{"compound": "TaCo3", "space_group": "#139", "method": "HSEsol", "calculated band gap [eV]": 0.00}
{"compound": "Co4MnVS8", "space_group": "#160", "method": "r²SCAN", "remark": "doubtful: it includes the strain energy of another functional's geometry", "energy of formation [eV/atom]": -0.56}
{"compound": "HfFe4Al8", "space_group": "#139", "system": "at 10 GPa", "method": "TASK", "net moment [μB/atom]": 0.48}
{"compound": "CsMg4SbAs2", "space_group": "#123", "system": "+1% biaxial strain in the (100) plane", "method": "HSE", "calculated smallest direct gap [eV]": 1.569, "hole mass (harmonic mean over directions) [m_e]": 0.417, "energy relative to the unstrained cell [meV/atom]": 1.083, "mean in-plane stress, positive in tension [GPa]": 0.595}
{"compound": "PbWS2Se2", "space_group": "#164", "method": "HSE", "calculated band gap [eV]": 0.00}
{"compound": "InNaO", "space_group": "#47", "system": "at 2.5 GPa", "method": "r²SCAN", "density [g/cm³]": 5.414, "mean distance to the nearest neighbour [Å]": 2.245, "mean distance from the Na site to its 2 nearest neighbours [Å]": 2.308}
{"compound": "Ag3GaTe4", "space_group": "I-42m", "method": "HSE", "calculated band gap [eV]": 0.00}
{"compound": "Li3In2", "space_group": "#166", "system": "+1% biaxial strain in the (0001) plane", "method": "PET-OMat-S (machine-learned potential)", "volume [Å³/atom]": 19.4, "observed": "unstrained Li3In2 (R-3m): volume = 19.18 Å³/atom (diffraction)"}
{"compound": "VNiSi", "space_group": "P-62m", "method": "HSE", "remark": "not the ground state", "bulk modulus [GPa]": 190}
{"compound": "antimony oxybromide (SbOBr)", "space_group": "#129", "method": "r²SCAN+D3(BJ)", "calculated band gap [eV]": 1.77}
{"compound": "LaMnSi2", "space_group": "Cmcm", "method": "SevenNet-0 (machine-learned potential)", "volume [Å³/atom]": 18.6, "observed": "volume = 18.86 Å³/atom (293 K, diffraction)"}
{"compound": "GaAl4N5", "space_group": "#87", "system": "-4.5% uniaxial strain along [100]", "method": "DD-r²SCANH", "calculated smallest direct gap [eV]": 6.173}
{"compound": "PbHg4SeTe4", "space_group": "#44", "system": "on the lattice of CdHg4SeTe4", "method": "HSE", "calculated band gap [eV]": 1.10}
{"compound": "Ba2SrZr2SnO9", "space_group": "#164", "method": "AM05", "calculated band gap [eV]": 3.80}
{"compound": "ZrGe3", "space_group": "#63", "method": "r²SCAN+SOC", "volume [Å³/atom]": 18.3}
{"compound": "SrCaAu2Ga2", "space_group": "#164", "system": "-3% uniaxial strain along [0001], other dimensions held", "method": "OFR2", "remark": "doubtful: the k-mesh, or the interpolation on it, may be too coarse", "density of states within about 0.2 eV of the Fermi level [states/eV per atom]": 0.534}
{"compound": "Re4Fe7RhSi4", "space_group": "#215", "method": "r²SCAN", "volume [Å³/atom]": 12.2}
{"compound": "Pb2SnS3", "space_group": "Amm2", "system": "-0.5% uniaxial strain along [001]", "method": "rev-vdW-DF2", "energy relative to the unstrained cell [meV/atom]": 0.134, "uniaxial stress, positive in tension [GPa]": -0.273}
{"compound": "BaSrAl4S8", "space_group": "C222", "system": "+1% biaxial strain in the (100) plane", "method": "r²SCAN", "energy relative to the unstrained cell [meV/atom]": 1.021, "mean in-plane stress, positive in tension [GPa]": 0.713}
{"compound": "V5Te4", "space_group": "#87", "system": "at 1.5 GPa", "method": "GGA-PBEsol", "calculated band gap [eV]": 0.00}
{"compound": "SrSiS3", "space_group": "#221", "method": "DFT-LDA", "volume [Å³/atom]": 19.2}
{"compound": "Ti2Tl3", "space_group": "#43", "method": "r²SCAN", "density [g/cm³]": 10.95, "mean distance to the nearest neighbour [Å]": 2.919, "lattice constant a [Å]": 10.78, "lattice constant b [Å]": 14.43, "lattice constant c [Å]": 5.529, "mean distance from the Tl site to its 12 nearest neighbours [Å]": 3.145}
{"compound": "arsenic (As)", "space_group": "#12", "method": "r²SCAN+D3(BJ)", "volume [Å³/atom]": 21.7, "observed": "As (R-3m): volume = 21.53 Å³/atom (diffraction)"}
{"compound": "Hf4C3", "space_group": "#166", "method": "r²SCAN+rVV10", "density of states within about 0.2 eV of the Fermi level [states/eV per atom]": 0.370}
{"compound": "Nd3FeSn", "space_group": "#221", "method": "PET-OMat-S (machine-learned potential)", "shear modulus (Hill average) [GPa]": 21.01, "Young's modulus (Hill average) [GPa]": 54.45, "elastic constant C11 [GPa]": 78.73, "elastic constant C12 [GPa]": 27.28, "elastic constant C44 [GPa]": 18.34, "Poisson's ratio (Hill average)": 0.296}
{"compound": "alpha-molybdenum diboride", "method": "r²SCAN-L", "volume [Å³/atom]": 8.8, "observed": "volume = 8.14 Å³/atom (diffraction)"}
{"compound": "SiH4", "space_group": "I-43m", "system": "-0.8% biaxial strain in the (111) plane", "method": "rVV10", "remark": "doubtful", "mean electron mass [m_e]": 0.85}
{"compound": "Ti2Rh2ZnGa", "space_group": "C2/m", "method": "r²SCAN", "density [g/cm³]": 8.070, "mean distance to the nearest neighbour [Å]": 2.593, "lattice constant a [Å]": 8.378, "lattice constant b [Å]": 4.213, "lattice constant c [Å]": 5.091, "β of the conventional cell [°]": 90.24}
{"compound": "Sr2Ti2Sb2OF2", "space_group": "#139", "system": "+2.25% biaxial strain in the (001) plane, other dimensions held", "method": "r²SCAN", "lowest optical phonon at the zone centre (negative if imaginary) [cm⁻¹]": 68.04}
{"compound": "Nb4B2PtSe", "space_group": "#187", "method": "MACE-MPA-0 (machine-learned potential)", "volume [Å³/atom]": 15.0}
{"compound": "lanthanum trihydride (LaH3)", "space_group": "#194", "method": "HSE", "density [g/cm³]": 4.832, "mean distance to the nearest neighbour [Å]": 2.251, "lattice constant a [Å]": 3.972, "lattice constant c [Å]": 7.138, "mean distance from the H site to its first shell of neighbours [Å]": 2.518, "observed": "LaH3 (face-centred cubic, Fm-3m): density = 5.36 g/cm³"}
{"compound": "LiCrSe2", "space_group": "P-3m1", "method": "PBEsol+DMFT", "largest lasting moment of a d shell in the paramagnet [μB]": 3.163, "largest instantaneous moment of a d shell [μB]": 3.368}